Calculated properties

Formula & Space group & System & Theory & Remark & Result & experiment \\
\hline
B2 HfOs & - & - & DFT (PBE) & doubtful & mean Fermi velocity 6.464 10⁵ m/s & - \\
NdOCl & P4/nmm & +0.5% uniaxial strain along [100] & DFT (PBEsol) & - & net magnetic moment 1.00 μB/atom & - \\
Ti4MoN5 & R-3m & +3% uniaxial strain along [0001] & PET-OMAD-S (machine-learned potential) & - & volume 9.5 Å³/atom & - \\
B82 Ni$_2$In & - & under 3 GPa & vdW-DF-cx & doubtful: the average over energy may be far from the value at the Fermi level itself, and can even change the other way & density of states within about 0.2 eV of the Fermi level 0.679 states/eV per atom & - \\
S1 Zn1 & P6$_3$mc & (0001)-plane biaxial strain: +1.6%, cell clamped out of plane & DFT (PBEsol) & - & mean electron effective mass 0.16 m_e & unstrained S1 Zn1 (phase not stated): electron mass 0.28 m_e (at Γ) \\
Ag1 Mo3 & Pm$\bar{3}$m & - & EAM (force field) & - & volume 17.5 Å³/atom & - \\
TiSi3O8 & Cmmm & on the lattice of GeSi3O8 & DFT (PBEsol) & - & lowest optical phonon at the zone centre (negative if imaginary) 140.3 cm⁻¹; mean electronic relative permittivity 4.519 & - \\
Al1 C1 Ni3 & Pm$\bar{3}$m & fixed MgCNi$_3$ cell & MACE-MPA-0 (machine-learned potential) & - & bulk modulus 163 GPa & - \\
Al1 N1 & P6$_3$/mmc & under uniaxial strain of +1.5% in the [11$\bar{2}$0] direction, other dimensions fixed & MEAM (force field) & - & lowest optical phonon at the zone centre (negative if imaginary) 120.4 cm⁻¹ & - \\
Ba2 Hf1 O6 Zr1 & P4/mmm & - & DFT (PBEsol) & - & static dielectric constant 53.7 & - \\
S1 Se1 Sn1 & - & 2D form & HSE03 & - & theoretical smallest direct gap 1.980 eV & - \\
LaYCuS4 & I4mm & at 15 GPa & DFT (PBE) & - & density of states within about 0.2 eV of the Fermi level 0.167 states/eV per atom & - \\
rutile HfO$_2$ & - & +2.4% equibiaxial strain in (001) & DFT-LDA & - & energy relative to the unstrained cell 16.64 meV/atom; mean in-plane stress, positive in tension 9.054 GPa & - \\
Co1 Ni2 Ru1 & F$\bar{4}$3m & - & PET-OMat-S (machine-learned potential) & - & lowest optical phonon at the zone centre (negative if imaginary) 172.1 cm⁻¹ & - \\
monoclinic NiP2 & C2/c & +0.8% biaxial strain in the (100) plane & DFT (PBEsol) & - & volume 14.3 Å³/atom & unstrained NiP2 (C2/c): volume 14.50 Å³/atom (diffraction) \\
Mg3ZnO4 & Cmmm & +0.5% uniaxial strain along [100] & MACE-MPA-0 (machine-learned potential) & - & volume 9.8 Å³/atom & - \\
PNbS4 & I-4 & -2% biaxial strain in the (001) plane & DFT (PBEsol) & without LO-TO splitting & highest zone-center phonon frequency 434 cm-1 & - \\
K6 O7 Si2 & P2$_1$/c & uniaxial [010] strain of +0.8% & DFT (PBEsol) & doubtful & hole mass (harmonic mean over directions) 7.506 m_e & - \\
Al1 Ga1 N2 & Pmc2$_1$ & - & DFT (PBEsol) & - & lowest optical phonon at the zone centre (negative if imaginary) 140.1 cm⁻¹; mean electronic relative permittivity 5.125; long-wavelength refractive index (mean over directions) 2.264 & Al0.5Ga0.5N (alloy, P63mc): electronic permittivity 4.4 (film, in the basal plane, infrared ellipsometry) \\
L11 PtCu & R-3m & +1% biaxial strain in the (0001) plane, other dimensions held & PET-OMAD-S (machine-learned potential) & - & energy relative to the unstrained cell 4.000 meV/atom; mean in-plane stress, positive in tension 4.628 GPa & - \\
AgPb4O4Cl & - & sheet, +0.5% biaxial strain in its plane & DFT (PBE) & - & ionization energy 5.66 eV & - \\
In1 N2 Sc1 & P3m1 & - & PET-MAD-S 1.6 (machine-learned potential) & - & volume 15.0 Å³/atom & - \\
InGaSb2 & Cm & - & DFT (PBEsol) & - & lattice constant a 7.716 Å; lattice constant b 4.453 Å; lattice constant c 7.358 Å; density 5.624 g/cm³; mean distance to the nearest neighbour 2.699 Å & - \\
Ge1 Si3 W2 & Cm & - & PET-MAD-S 1.6 (machine-learned potential) & - & formation energy -0.18 eV/atom & - \\